Calculated properties

Experiment gives Ba6Al4(B6O13)(B6O14)(BO3)2 (P-1) a volume of 12.44 Å³/atom (290 K, diffraction). With r²SCAN+D3, we obtain for Ba₆Al₄(B₆O₁₃)(B₆O₁₄)(BO₃)₂ (space group P-1, no. 2) an atomic volume of 12.4 Å3/atom.
In experiments on Rb5Li6B11O22 (C2), the volume is 12.34 Å³/atom (153 K, diffraction). With PBE0, we obtain for Rb₅Li₆B₁₁O₂₂ (space group C2, no. 5) an atomic volume of 12.5 Å3/atom.
In experiments on Pb2NbO2(SeO3)2Cl (P21), the volume is 16.40 Å³/atom (293 K, diffraction). Calculations on Pb₂NbO₂(SeO₃)₂Cl (space group P2₁, no. 4) with DFT (PBEsol) yield an atomic volume of 16.4 Å3/atom.
When TlAsS2 (P21/c) is measured, the volume is 25.65 Å³/atom (diffraction). With vdW-DF2, we obtain for TlAsS₂ (space group P2₁/c, no. 14) an atomic volume of 30.7 Å3/atom.
In experiments on HgSe (F-43m), the volume is 27.98 Å³/atom (diffraction). With r²SCAN-L, we obtain for zinc blende mercury selenide an atomic volume of 30.3 Å3/atom.
Experiment gives BaMnO3 (P63/mmc) a volume of 13.03 Å³/atom (diffraction). Calculations on barium manganite (space group P6₃mc, no. 186) with optB88-vdW yield an atomic volume of 13.5 Å3/atom.
With HSEsol, we obtain for half-Heusler LaPdBi an atomic volume of 26.6 Å3/atom.
When CdCr2Se4 (Fd-3m) is measured, the volume is 22.07 Å³/atom (diffraction). Calculations on cadmium chromium selenide spinel with rev-vdW-DF2 yield an atomic volume of 22.4 Å3/atom.
Measurements on IrO2 (P42/mnm) find a volume of 10.68 Å³/atom (diffraction). Calculations on iridium oxide (space group P4₂/mnm, no. 136) with vdW-DF-cx yield an atomic volume of 10.6 Å3/atom.
When Sm2Mn3Sb4S12 (C2/m) is measured, the volume is 22.05 Å³/atom (293 K, diffraction). With DFT (r2SCAN), we obtain for Sm₂Mn₃Sb₄S₁₂ (space group C2/m, no. 12) an atomic volume of 22.1 Å3/atom.
Experimentally, Ca4Al6WO16 (I-43m) has a volume of 14.85 Å³/atom (diffraction). With rev-vdW-DF2, we obtain for aluminate sodalite Ca₄Al₆WO₁₆ (space group I-43m, no. 217) an atomic volume of 15.4 Å3/atom.
Experiment gives PbCl2 (Pnma) a volume of 25.91 Å³/atom (diffraction). Calculations on cotunnite (lead chloride) with hybrid DFT (HSE06) yield an atomic volume of 27.4 Å3/atom.